Calculated properties

Formula  Symmetry  Case  Theory  Remark  Result  measured
gas-phase reaction Sn(iBu)4 → SnH(iBu)3 + Me2C=CH2  -  -  transition-state theory on r2SCAN-D4//PBE0-D3(BJ)  not checked against measurements  log10(k∞/s⁻¹) at 200 °C -16.6; log10(k∞/s⁻¹) at 300 °C -11.3; log10(k∞/s⁻¹) at 400 °C -7.6  -
anatase titanium(IV) oxide  I4₁/amd, No. 141  interstitial copper atom, Δμ_i = 0 for all elements, relative to the elemental phases  rev-vdW-DF2 with HSE06 band edges  a lower state may be missing; not checked against measurements  formation energy for E_F in the middle of the band gap -0.33 eV; defect charge state q (E_F at midgap) 2 e  -
low-density amorphous InGaZnO₄ (4.75 g/cm³)  -  O atom (neighbours Ga at 1.85 Å (which has 4 O), Ga at 1.85 Å (4 O), Zn at 2.01 Å (3 O); 2.92 Å from the defect) at interstitial H (charge -1; as H on metal; nearest metals Zn at 1.7 Å, In at 2.2 Å, In at 2.2 Å, Ga at 2.9 Å and In at 3.3 Å)  r2SCAN ΔSCF  not checked against measurements; a learned potential made the glass; usually not the lowest form at this charge; includes a lasting rearrangement of the glass; without the cell's charged background, about 0.2 eV higher per unit of positive charge  O 1s core-level binding energy shift relative to the O average in the defect-free film -0.08 eV  -
Si–H bond scission by OH⁻(aq) in the SiGe model cluster Si(GeH₃)₂F–H  -  3 added explicit waters, c(etchant) = 1 mol/L, along the associative path  ωB97M-V/SMD//B3LYP-D4  this method missed its lab check  ΔG(separated reactants → reactant complex) at 25 °C 37.3 kJ/mol; relative Gibbs energy of the intermediate adduct (25 °C, separated reactants taken as zero) -26.4 kJ/mol; free energy of the second transition state (Si–H bond breaking with 2 hydrogen transfers) with respect to the isolated reactants at 25 °C 36.5 kJ/mol; Gibbs free energy change from the separated reactants to the product complex at 25 °C -95.3 kJ/mol  -
gaseous Mo(NtBu)2(OH)2⁺  -  doublet, cation of: bis(tert-butylimido)dihydroxomolybdenum  ωB97X-D3(BJ)  -  zero-point energy correction 7.602 eV  -
extra Bi atom in amorphous fluorosilicate glass (SiOF) with 7% F  -  defect charge -1, energetically preferred site of each cell, arithmetic mean over cells  r²SCAN  the glass is a bond-switching model  Q_B(Bi) 0.06 e; total spin magnetic moment 1.3 μ_B  -
gas-phase reaction SiI3CH2CHCH2 → SiI2CH2CHCH2 + I  -  -  r2SCAN-D4//PBE0-D3(BJ)  not checked against measurements  molar enthalpy of reaction at 298 K 276.0 kJ/mol  -
rock salt AlN with Mg on 12.5% of the cation sites and Hf on 12.5% of the cation sites  -  stress-free, one quasi-random Al36Mg6Hf6N48 cell  r2SCAN+rVV10  -  volume/cation 17.96 Å^3  -
an isolated pair of neutral Br and Ru atoms  -  lowest electronic state found, classical scattering by the repulsive part of the potential, Ru striking Br at rest, by laboratory energy  scalar-relativistic r2SCAN  not checked against measurements  nuclear stopping cross section at 226 eV 509 eV Å²; nuclear stopping cross section at 679 eV 988 eV Å²; nuclear stopping cross section at 2265 eV 1790 eV Å²; nuclear stopping cross section at 6795 eV 2830 eV Å²  -
Pt(111) with a terrace F coverage of 8.4 nm⁻²  -  etch step *PtF3 + *F → PtF4(g) (the Pt is an adatom, and takes F from the terrace), surface unit cell of 1.07 nm²  r2SCAN+rVV10  its electronic state is in doubt; the open-shell product is less sure  ΔE_ZPE for the reaction to the separated products -0.02 eV  -
gamma titanium monoaluminide  -  -  TASK  not checked against measurements  combined area of the spin-up and spin-down Fermi surfaces 33.3 Å⁻²; average carrier speed at the Fermi level 5.09 ×10⁵ m/s; density of states at the Fermi level 0.698 states/(eV atom)  -
bare monoclinic HfO2(001)  -  ordered monolayer of the thiol C11H24S (R-SH → RS* + H*, R = undecyl, H* on a surface anion), 2.53 molecules per nm², 2 per cell  rev-vdW-DF2  this kind of calculation missed its lab check; such tilts were far too large; includes a rearrangement of the surface  average cant angle of the tails, measured from the surface normal 65 deg  -
hexagonal AlN (aluminium nitride)  P6₃mc, No. 186  (0001) intrinsic stacking fault of type I1 with an Na interstitial, charge state +1  r²SCAN  -  Bader charge on Na at the most stable fault site 0.78 e; shortest interatomic distance from Na at its lowest-energy position in the fault 1.987 angstrom; Bader charge of Na far from the fault 0.76 e; shortest interatomic distance to Na at a site far from the fault 2.097 angstrom  -
reaction Mo((CH3)3CNH)(NH)* → Mo((CH3)3CNH2)N* on Mo/N-terminated β-Mo2N(001)  -  -  RPBE//rev-vdW-DF2  -  forward barrier E_a,fwd, referenced to the adsorbed reactant 1.69 eV  -
H + Ti system (two neutral atoms in free space)  -  lowest unrestricted SCF solution located  scalar-relativistic ωB97M-V  unlike r2SCAN's  difference between the numbers of majority- and minority-spin electrons at 1.2 Å 1; difference between the numbers of majority- and minority-spin electrons at 1.3 Å 1  -
orthorhombic Mo₂C (molybdenum hemicarbide)  Pbcn, No. 60  -  r²SCAN  -  lattice parameter a 4.728 angstrom; cell parameter along the b axis 6.056 angstrom; cell parameter along the c axis 5.215 angstrom  a = 4.731 Å (powder XRD, on the paper's own axes)